- monoclinic GaCuBeSe3 (Cm), Cm ordering, 57% unlike pairs: TM (remark: doubtful: it includes the strain energy of another functional's geometry) energy relative to the Cm order with 71% unlike pairs 32.35 meV/atom
- tetragonal Sb2B3N5 (I-4m2): MACE-MPA-0 (machine-learned potential) (remark: without LO-TO splitting) highest zone-center phonon 981 cm⁻¹
- orthorhombic YTaO4 (yttrium tantalate) (Cmc21), under uniaxial strain of -3% in the [001] direction: HSE06 calculated smallest direct gap 5.298 eV; vs observed: unstrained YTaO4 (C2/c): optical gap = 5.0 eV (single crystal, absorption edge from Tauc plots of polarized transmittance)
- ThCr2Ge2 (I4/mmm): r²SCAN (remark: doubtful: it includes the strain energy of another functional's geometry) formation energy -0.49 eV per atom
- monoclinic Cu4Ba3Sb4 (C2/m): r²SCAN shortest distance from Sb to its first shell of neighbours 2.576 Å, longest distance from Sb to its first shell of neighbours 2.825 Å
- orthorhombic ordered Cr2Al0.5Ga0.5 (Cmmm): PET-OMat-S (machine-learned potential) bulk modulus 133 GPa
- tetragonal NiAg2GeSe4 (I-4), AFM, alternating (110) planes: HISS (remark: doubtful) volume 24.5 Å³ per atom
- tetragonal PdPt5Ta4 (P4/mmm): MS1 (remark: doubtful: it includes the strain energy of another functional's geometry) formation energy -0.63 eV per atom
- triclinic AlLi7 (P-1): r²SCAN elastic Debye temperature 435.0 K
- Sb2Ga3P4As (R3m): PBEsol density of states within about 0.2 eV of the Fermi level 0.315 states/eV per atom
- trigonal MoV2CrN4 (P-3m1), P-3m1 ordering, 9% unlike pairs: r²SCAN formation energy -0.89 eV per atom
- Sr4SSe3 (Cmmm): PBEsol hole mass (harmonic mean over directions) 0.420 m_e, shear modulus (Hill average) 30.41 GPa, Young's modulus (Hill average) 75.07 GPa, Poisson's ratio (Hill average) 0.234, longitudinal speed of sound in a polycrystal 4.452 km/s
- AuSb2 (Fm-3m), on the lattice of AuAl2: PBEsol mean distance to the nearest neighbour 2.598 Å, mean distance from the Sb site to its 4 nearest neighbours 2.598 Å
- trigonal SiC (silicon carbide) (P3m1), +1% isotropic strain within the (11-20) plane: GFN1-xTB (tight binding) (remark: doubtful) electron effective mass 0.61 electron masses; vs observed: unstrained SiC (alpha, wurtzite, P63mc): electron mass = 0.6 m_e (300 K)
- monoclinic ordered Sr0.75Ca0.25NiO2 (Pm): rigid-ion Morse (force field) lowest optical phonon at the zone centre (negative if imaginary) 62.56 cm⁻¹
- orthorhombic SnPbS2 (Amm2), -1% isotropic strain within the (001) plane: r²SCAN (remark: doubtful) hole mass (harmonic mean over directions) 0.209 m_e
- trigonal Cd2MgF6 (P-31m): vdW-DF-cx (remark: doubtful: it includes the strain energy of another functional's geometry) formation energy -2.61 eV per atom
- monoclinic Al2Mg3SiO8 (Cm), -0.5% isotropic strain within the (010) plane: HLE16 electron effective mass 0.46 electron masses
- Mn3Ge (Pm-3m): PBEsol+DMFT calculated band gap 0.00 eV; vs observed: Mn3Ge (phase not stated): band gap = 0 eV (a metal, no gap)
- Ti3VSiC2 (Cmcm): PET-MAD-S 1.6 (machine-learned potential) volume 12.2 Å³ per atom
- cubic YbTlBr3 (Pm-3m): MACE-MPA-0 (machine-learned potential) lowest optical phonon at the zone centre (negative if imaginary) -41.26 cm⁻¹
- TaVAl6 (Cmmm), -2% biaxial strain in the (010) plane: r²SCAN (remark: doubtful) energy relative to the unstrained cell 14.19 meV/atom
- rhombohedral CdPb4S3Se2 (R3m): PBEsol volume 25.4 Å³ per atom
- monoclinic ordered Ti5Ta0.5Nb0.5 (C2/m), +2.4% isotropic strain within the (001) plane: r²SCAN volume 17.6 Å³ per atom
- monoclinic ordered Sn0.5Ge0.5 (C2/m), -1.2% isotropic strain within the (010) plane: GFN1-xTB (tight binding) volume 19.3 Å³ per atom
- MnAl6Ge2 (P-62m): WC density of states within about 0.2 eV of the Fermi level 0.390 states/eV per atom
- orthorhombic InScGe (Cmcm): PBEsol density of states within about 0.2 eV of the Fermi level 0.413 states/eV per atom, shear modulus (Hill average) 32.13 GPa, Young's modulus (Hill average) 84.68 GPa, Poisson's ratio (Hill average) 0.318, longitudinal speed of sound in a polycrystal 4.346 km/s, transverse speed of sound in a polycrystal 2.246 km/s
- trigonal AlGa2N3 (P3m1), +1% isotropic strain within the (0001) plane: evGW0@r²SCAN calculated smallest direct gap 4.130 eV; vs observed: AlGa2N3 (alloy, P63mc): band gap = 4.09 eV (film, photoluminescence peak)
- monoclinic SnSbSe2 (P21/m), -1.5% isotropic strain within the (001) plane: SevenNet-l3i5 (machine-learned potential) volume 28.2 Å³ per atom
- CaTiP2O8 (C2/m): PBEsol (remark: doubtful) electron effective mass 2.30 electron masses
- cubic CuFe3 (Fm-3m): PBEsol density 8.513 g/cm³, mean distance to the nearest neighbour 2.446 Å, lattice constant a 5.649 Å, mean distance from the Fe site to its 12 nearest neighbours 2.572 Å
- monoclinic CdAuKS2 (P2/c), under uniaxial strain of +1% in the [100] direction: PBEsol volume 25.4 Å³ per atom